Experiment gives unstrained SiO2 (P42/mnm) an optical gap of 8.75 eV (single crystal, 290 K, optical absorption threshold). Calculations on SiO₂ (space group I4₁/amd, tetragonal) (in the GeO₂ lattice) with r2SCAN yield a calculated minimum direct energy gap of 4.833 eV. With DD-r2SCANH, we obtain for the scandium gallium fluoride ScGaF₆ (space group Fm-3m, cubic) (in the ScAlF₆ lattice) a calculated minimum direct energy gap of 13.47 eV. With DD-RSH-CAM, we obtain for ScTlSe2 (space group P63/mmc) a calculated minimum direct energy gap of 2.327 eV. Calculations on the beryllium lead sulfide BePbS₂ (space group C2/m, monoclinic) with HSE06 yield a calculated minimum direct energy gap of 1.661 eV. With N12, we obtain for Cu2HgSiS4 (space group Pc) a calculated minimum direct energy gap of 1.116 eV. Calculations on intermetallic LaNiBi (space group F-43m, cubic) (under +2.4% shear between [001] and [110]) with HISS+SOC yield a calculated minimum direct energy gap of 0.939 eV, an E_strained − E_unstrained of 1.281 meV per atom and a τ_shear of 0.685 GPa. Calculations on Sn₃Zr₂S₄Se₆ (space group P3m1, trigonal) with PBEsol0 yield a calculated minimum direct energy gap of 2.131 eV. With HSE06, we obtain for Sr3CaN2Br2 (space group R-3m) a calculated minimum direct energy gap of 2.183 eV. With r2SCAN, we obtain for ordered Mg₀.₅Zn₀.₅Se (space group P-4m2, tetragonal) (biaxially strained by +2.25% in the (001) plane, cell otherwise fixed) a calculated minimum direct energy gap of 2.213 eV. Calculations on the indium gallium aluminum phosphide InGaAlP₃ (space group P3m1, trigonal) with r2SCAN yield a calculated minimum direct energy gap of 1.532 eV. Calculations on Cd₂AsCl (space group I-42d, tetragonal) with r2SCAN yield a calculated minimum direct energy gap of 1.067 eV. With PBEsol, we obtain for YScV2O8 (space group I-4) (-1.5% biaxial strain in the (001) plane) a calculated minimum direct energy gap of 2.572 eV. With LDA, we obtain for Al₃P₂As (space group Imm2, orthorhombic) (+0.8% (001) biaxial strain) a calculated minimum direct energy gap of 1.458 eV. With HSE06, we obtain for the lanthanum zinc hafnium oxide La₂ZnHfO₆ (space group R-3, rhombohedral) (in the La₂ZnPtO₆ lattice) a calculated minimum direct energy gap of 5.905 eV. With B3LYP, we obtain for PbZnO2 (space group Pnma) (at 8 GPa) a calculated minimum direct energy gap of 3.302 eV. Calculations on the cesium thallium hafnium fluoride CsTlHfF₆ (space group P312, trigonal) with HSE06 yield a calculated minimum direct energy gap of 6.462 eV. Calculations on the lithium rubidium mercury telluride LiRbHgTe (space group F-43m, cubic) with TASK yield a calculated minimum direct energy gap of 2.924 eV. Calculations on the cesium gold silver arsenide Cs₄AuAgAs₂ (space group C2/m, monoclinic) with GW (G₀W₀@r2SCAN) yield a calculated minimum direct energy gap of 1.801 eV. Calculations on Si₅Sn (space group P3m1, trigonal) with HSE06 yield a calculated minimum direct energy gap of 1.012 eV, a mh* (harmonic average over directions) of 0.197 mₑ, a polycrystalline shear modulus in the Voigt-Reuss-Hill approximation of 57.52 GPa, a Young's modulus (Voigt–Reuss–Hill average) of 140.5 GPa, a C11 of 166.1 GPa and a C12 of 45.04 GPa. Calculations on AgLi₂SbS₄ (space group I-42m, tetragonal) (in the Li₂AgAsS₄ lattice) with HSE06 yield a calculated minimum direct energy gap of 2.712 eV. Calculations on the lithium calcium bromide Li₂CaBr₄ (space group C2/m, monoclinic) with LDA yield a calculated minimum direct energy gap of 4.341 eV. Measurements on unstrained AgAlS2 (I-42d) find a band gap of 3.13 eV (single crystal, room-temperature gap). With HISS, we obtain for AgAlS2 (space group P3m1) (-3% biaxial strain in the (0001) plane) a calculated minimum direct energy gap of 3.191 eV. With GW (G₀W₀@HSE06), we obtain for the indium tantalum oxide InTaO₄ (space group I4₁/a, tetragonal) (in the BiTaO₄ lattice) a calculated minimum direct energy gap of 4.075 eV. Calculations on Ta3N5 (space group Cmcm) (+2.25% biaxial strain in the (010) plane, other dimensions held) with MS2 yield a calculated minimum direct energy gap of 1.535 eV. Calculations on CsBrF₆ (space group R-3m, rhombohedral) with HISS+SOC yield a calculated minimum direct energy gap of 5.827 eV. Calculations on BeCdSeTe (space group Pmm2, orthorhombic) with revPBE0 yield a calculated minimum direct energy gap of 2.586 eV. When Mg0.5Zn0.5O (alloy, P63mc) is measured, the band gap is 4.5 eV (film). With GW (G₀W₀@r2SCAN), we obtain for ordered Mg₀.₅Zn₀.₅O (space group R3m, rhombohedral) a calculated minimum direct energy gap of 3.714 eV. Calculations on ZnBeSi₂As₄ (space group I-4, tetragonal) with SCAN0 yield a calculated minimum direct energy gap of 2.526 eV. Calculations on C₂BiO₃ (space group C2/m, monoclinic) (-0.8% (100) biaxial strain) with GW (G₀W₀@r2SCAN) yield a calculated minimum direct energy gap of 4.398 eV. Calculations on the barium aluminum telluride BaAl₂Te₄ (space group Cccm, orthorhombic) with vdW-DF2 yield a calculated minimum direct energy gap of 1.688 eV. With r2SCAN, we obtain for In2GaAs3 (space group P3m1) (on the lattice of In2GaP3) a calculated minimum direct energy gap of 0.490 eV. Calculations on the beryllium oxide BeO₂ (space group Pa-3, cubic) with DD-PBE0 yield a calculated minimum direct energy gap of 8.022 eV.